MS0 gives Al$_{8}$SiCN$_{4}$S$_{2}$ (Amm2, No. 38) (uniaxial ε_[100] = -4.5%, ε$_{⊥}$ = 0) an electronic DOS in a window of about ±0.4 eV centered on the Fermi energy of 0.098 states/eV per atom. rev-vdW-DF2 predicts that Mo$_{3}$VS$_{8}$ (P$\bar{6}$m2, No. 187) ((0001) plane strained biaxially by -1.5%) has a cell volume per atom of 17.2 A^3/atom. HSE12s gives In$_{2}$AgSb (Amm2, No. 38) (constrained to the In$_{2}$AuSb lattice) a calculated energy gap of 0.00 eV. HSE06 hybrid DFT gives HfZr$_{2}$CrC$_{4}$ (P$\bar{1}$, No. 2) (P$\bar{1}$ atomic arrangement) (remark: doubtful: it includes the strain energy of another functional's geometry) a total energy with respect to the C2/m-ordered phase of 6.732 meV per atom. OFR2 predicts that BaSrLiRuO6 (F-43m) has an electronic DOS in a window of about ±0.2 eV centered on the Fermi energy of 0.554 states/eV per atom. DFT-LDA predicts that MnAlGe (manganese aluminum germanide) (Pmmn, No. 59) (↑↑ spin arrangement) has a net magnetization of 0.53 μ_B/atom. Experiment gives MnAlGe (Cu2Sb type, P4/nmm) a saturation moment per atom of 0.567 μB. DD-RSH-CAM predicts that Mg$_{2}$LaTaO$_{6}$ (R$\bar{3}$, No. 148) (under 2.5 GPa) has a calculated smallest direct gap of 7.129 eV and a 50th-percentile optical transition energy of 11.75 eV. HSE06 hybrid DFT gives LiZrPd2 (P63/mmc) a formation enthalpy of -0.69 eV/atom. r2SCAN meta-GGA predicts that ordered Si$_{0.5}$Ge$_{0.5}$ (Pmma, No. 51) has a total energy with respect to the P4322-ordered phase of -0.018 meV per atom. PBEsol+DMFT predicts that Mn$_{6}$ZnSnN$_{2}$ (P4/mmm, No. 123) has a largest long-lived d-shell local moment in the paramagnetic state of 1.577 μ_B, a largest instantaneous d-shell magnetic moment of 2.462 μ_B and a mass enhancement factor of 3.664. r²SCAN+D3(BJ) gives C10F8 (P21/c) (at 0.5 GPa) a cell volume per atom of 11.5 A^3/atom. In experiments on C10F8 (P21/c) at ambient pressure, the volume is 11.76 Å³/atom (100 K, diffraction). PET-MAD-S 1.6 (machine-learned potential) gives Cu$_{4}$Zn$_{2}$SiGeSe$_{6}$Te$_{2}$ (Pm, No. 6) (+3.6% [010]/[100] shear strain) an E(ε) − E(0) of 2.896 meV per atom and a shear stress component of 1.137 GPa. PBEsol+SOC gives Ru$_{2}$Al$_{3}$ (I4/mmm, No. 139) an electronic DOS in a window of about ±0.2 eV centered on the Fermi energy of 0.271 states/eV per atom. SevenNet-0 (machine-learned potential) predicts that Fe$_{3}$CoNi$_{2}$ (C2/m, No. 12) has a formation enthalpy of -0.05 eV/atom. r2SCAN meta-GGA predicts that BaBiSe$_{2}$F (P4/nmm, No. 129) (under uniaxial strain of +1% in the [110] direction) has a cell volume per atom of 27.4 A^3/atom. HSE06+D3(BJ) gives C$_{3}$H$_{5}$NSe$_{2}$ (P$\bar{1}$, No. 2) a formation enthalpy of -0.01 eV/atom. rev-vdW-DF2 predicts that Ti$_{2}$Sn$_{3}$S$_{5}$Se$_{5}$ (Cm, No. 8) has a calculated energy gap of 0.18 eV. HSE06 hybrid DFT predicts that Sr$_{2}$PtLi (R3m, No. 160) (remark: doubtful) has an average Fermi velocity of 5.077 10⁵ m/s. r²SCAN+D3(BJ) predicts that C9H11ClN2O (P-1) (at 0.5 GPa) (remark: doubtful) has an average electron effective mass of 5.08 m_e. r2SCAN meta-GGA predicts that Hf$_{2}$Pt$_{3}$Cu$_{3}$ (Pmmm, No. 47) (under 1.5 GPa) has a largest Pt–ligand distance in the first coordination shell of 2.814 angstrom and a volume change of -0.770 %. WC predicts that InB$_{6}$As$_{7}$ (R3, No. 146) has an average electron effective mass of 0.33 m_e. HSE06 hybrid DFT predicts that VTe$_{2}$ (vanadium ditelluride) (P6$_{3}$mc, No. 186) (under 0.5 GPa) (remark: doubtful) has a net magnetization of 0.50 μ_B/atom. r2SCAN meta-GGA predicts that Pb$_{3}$CdSeTe$_{3}$ (Cm, No. 8) ((001) plane strained biaxially by +2%) has a cell parameter a of 15.11 angstrom, a lattice parameter b of 4.530 angstrom, a unit-cell edge length c of 7.761 angstrom, a ρ of 7.539 g cm⁻³, an average nearest-neighbour interatomic distance of 3.024 angstrom and a minimum first-shell distance around Cd of 2.779 angstrom. DFT (PBEsol) predicts that Y2C3N6 (R-3c) (+3.6% biaxial strain in the (0001) plane) has a calculated smallest direct gap of 3.931 eV. r²SCAN+D3(BJ) gives SnS$_{2}$ (tin disulfide) (R$\bar{3}$m, No. 166) (under 2 GPa) a cell volume per atom of 21.7 A^3/atom. GAM predicts that Y4GeBiSe2 (Imma) (Imma order with 46% unlike pairs) has an electronic DOS in a window of about ±0.4 eV centered on the Fermi energy of 0.305 states/eV per atom. LC-ωPBE predicts that GeCl$_{3}$F$_{3}$Si (C2/m, No. 12) (under 4 GPa) has a calculated smallest direct gap of 11.92 eV. r²SCAN-L gives ZrCu$_{2}$Ga (P6$_{3}$/mmc, No. 194) (remark: doubtful: it includes the strain energy of another functional's geometry) a formation enthalpy of -0.33 eV/atom. DFT (PBEsol) gives PtCu3 (Pm-3m) (-2% biaxial strain in the (110) plane) (remark: doubtful) an average Fermi velocity of 5.232 10⁵ m/s. r2SCAN meta-GGA predicts that PdPt$_{2}$AgO$_{6}$ (Cmmm, No. 65) ((001) plane strained biaxially by +1.6%) has an electronic DOS in a window of about ±0.2 eV centered on the Fermi energy of 0.394 states/eV per atom, an E(ε) − E(0) of 6.206 meV per atom and a mean in-plane stress σ$_{∥}$ (positive = tensile) of 5.437 GPa. PET-MAD-S 1.6 (machine-learned potential) predicts that InB$_{3}$AsSb$_{3}$ (Pmm2, No. 25) (remark: without LO-TO splitting) has an ω$_{max}$(Γ) of 667 cm-1. HSE06 hybrid DFT predicts that Ca2MnO4 (I4/mmm) (remark: not the ground state) has a calculated energy gap of 1.32 eV.